First-principles data

## Rh1 Y2 [I4/mcm], (211)-oriented surface
DFT-PBE results
E_surf: 0.88 J m⁻²

## Ce1 Re2 [Fd-3m]
DFT-PBE results
net magnetization: 0.00 μ_B/atom

## Er3Pt4 [R-3], (10-10) surface
DFT (r2SCAN) results
WF: 3.41 eV

## Si: the Si(001) surface with 3 N and 2 H added, structure 59ba16
Our DFT code (PBEsol) results
E_rel (start = 0): -0.69 eV

## Ga1 Li1 Na1 Pt1 [F-43m], (100)-oriented surface
r2SCAN+rVV10 results
WF: 2.91 eV

## model 452065 of the ruthenium (0001) surface with an extra 1 Cu, 1 O and 1 H
Our DFT code (PBEsol) results
E_rel (start = 0): -2.06 eV

## Al1 Ba3 P3 [Cmce]
hybrid DFT (HSE06) results
computed E_g^dir: 1.38 eV

## Ge1 O6 Sb1 Sc1 [P312]
DFT (r2SCAN) results
computed E_g^dir: 4.38 eV

## O5 Ta1 V1 [P4/nmm]
DFT-PBEsol results
formation energy: -2.63 eV per atom

## ZnInGaS4 [I-4]
hybrid DFT (HSE06) results
computed E_gap: 3.02 eV

## Ba2 Bi1 In1 O6 [R-3]
DFT (r2SCAN) results
net magnetization: 0.00 μ_B/atom

## As2 Sr1 Zn2 [P-3m1], H at an interstitial site
the study of a defect (r2SCAN, against HSE06's band edges) results
defect formation energy (DFE) with E_F at the center of the band gap, under defect-favoring growth conditions: 1.55 eV

## Br|Si4|Br at −1% strain with 5×10¹² holes per cm²
VASP (PBE, rigid bands) results
band gap change due to the Stark effect: -53 meV
applied gate voltage: -0.933 V
capacitive effective thickness: 1.62 nm

## Mn1 Na1 Ni2 O6 [R3]
r2SCAN+U results
net magnetization: 0.40 μ_B/atom

## Hf2BBi2 [P-3m1]
the learned potential PET-MAD, at its own relaxed structure and not DFT's results
V_0 (MLIP-relaxed structure): 24.05 Å^3/atom
E_f (MLIP energies, MLIP-relaxed geometries): -0.416 eV per atom
formation energy with respect to competing phases, with relaxations and energies from the same ML interatomic potential: 67 meV/atom

## NV⁻ in 3C-SiC with cap Ge+Ge+Ge at (−2, −2, +0.5)% strain
ΔSCF r2SCAN results
E_ZPL: 1.115 eV

## MgCu4Sn-type LaMgNi4
DFT (LDA) results
dimensionless spin-fluctuation-mediated repulsion μₛ: 0.39

## RbTa2PS2 [P63/mmc], (0001) surface
r2SCAN+rVV10 results
E_surf: 0.49 J m⁻²

## Sc3Si5/Si interface with 2/3 ML Al in plane 1 and a doping concentration of 3 × 10²⁰ cm⁻³
Our DFT code (PBE) results
work of separation: 2.62 J m⁻²
penetration of E_F into the bands of the slab: 0.00 eV
decimal logarithm of the specific contact resistivity ρ_c on the n-doped semiconductor: -8.94 Ω cm²
log10 of the p-type specific contact resistivity: -9.03 Ω cm²

## niobium dioxide bromide (NbO2Br) [Ama2]
DFT (r2SCAN) results
formation energy: -2.35 eV per atom

## TiN on 1.8 nm HfO2 and 0.7 nm SiO2, cap plane with 1 Al, oxygen plane with 3 vacant, contact plane with 4 vacant
Our DFT code (r2SCAN) results
V_th: 0.0253 V
log₁₀ J_g: -2.70 A/cm²
effective metal work function: 4.23 eV

## Cu1 Sb2 Tb1 [P4/nmm]
DFT (r2SCAN) results
atomic volume: 22.9 Å^3/atom
expt.: volume = 22.33 Å³/atom (diffraction)

## mercury defect in Al18Ga12In6N36
HSE06 configuration-coordinate curves (equal parabolas), with PBE+U band edges corrected to HSE06 results
hole capture barrier: 0.644 eV

## threefold vacancy beside Sr in HfO2 at Δμ(O) = −4.5 eV
VASP (PBEsol, Makov-Payne) results
remark: Fermi level 2 eV below the conduction edge
formation energy: 2.56 eV

## CaGeN2 [I-42d]
r2SCAN+U ΔSCF, scaled to measurement results
estimated position of the lowest-energy 4f–5d absorption of divalent europium: 2.38 eV

## cadmium(II) bromide (CdBr2) [R-3m]
HSE06+D3 results
formation energy: -0.99 eV per atom
expt.: CdBr2 (hexagonal): formation enthalpy = -316.2 kJ/mol (298 K)

## C1 La4 Ni1 [Cmcm], (010)-oriented surface, no spin
DFT (r2SCAN) results
E_surf: 0.38 J m⁻²

## Ru1 Th1 [Pm-3m], (110)-oriented surface
r2SCAN+rVV10 results
WF: 3.29 eV

## copper (111) facet at a temperature of 100 °C, a pressure of 10000 Pa and a strain of +2%
Our DFT code (PBE) results
remark: counted from water less hydrogen
O adsorbate energy: 0.88 eV

## Ag2 Br10 Ca3 K2 [C2/m]
r2SCAN+rVV10 results
computed E_g^dir: 3.47 eV

## Ge1 Pb1 S2 [P21], (10-2)-oriented surface
r2SCAN+rVV10 results
E_surf: 0.40 J m⁻²

## BAs, doped with 10^19.7 cm⁻³ Be, grown at 900 °C with anion share 0.5
VASP (PBEsol with hybrid band edges) results
base-10 logarithm of the hole concentration per cm³: 19.70
acceptor energy level: 0.0474 eV
solute supersaturation Δμ: 0.232 eV